DFT results

[PBE] chalcopyrite CuAlS2 (space group I-42d), +2% uniaxial strain along [100], other dimensions held: electron effective mass = 0.21 m_e [measured: unstrained CuAlS2 (I-42d): electron mass 0.12 m_e (single crystal, exciton reflectivity analysis)]
[LDA] trigonal Sn2Ge5Si5 (space group P3m1, no. 156), +1% [11-20] uniaxial strain: calculated band gap = 0.0 eV
[PET-OMat-S (machine-learned potential)] D022 TaAl3, +1% [001] uniaxial strain: volume = 16 Å³/atom [measured: unstrained TaAl3 (I4/mmm): volume 15.75 Å³/atom (293 K, diffraction)]
[PBE+D3(BJ)] tetradymite-type Sb2SeTe2, under biaxial strain of +1% in the (0001) plane: volume = 30 Å³/atom [measured: unstrained Sb2SeTe2 (R-3m): volume 30.32 Å³/atom (302 K, diffraction)]
[PBE] cubic MnZrF6 (space group Fm-3m, no. 225): bulk modulus = 70 GPa
[PET-OMAD-S (machine-learned potential)] monoclinic Sc2Y2Al3N7 (space group Cm, no. 8): lowest optical phonon at the zone centre (negative if imaginary) = -227.7 cm⁻¹
[PBEsol] hexagonal Bi2ScAlO6 (space group P-6m2, no. 187): elastic constant C13 = 129.6 GPa, elastic constant C33 = 226.3 GPa, elastic constant C44 = 82.07 GPa, Poisson's ratio (Hill average) = 0.358, longitudinal speed of sound in a polycrystal = 5.566 km/s, transverse speed of sound in a polycrystal = 2.616 km/s
[MACE-MPA-0 (machine-learned potential)] rhombohedral Hf4ZrC4N (space group R3m, no. 160): volume = 12 Å³/atom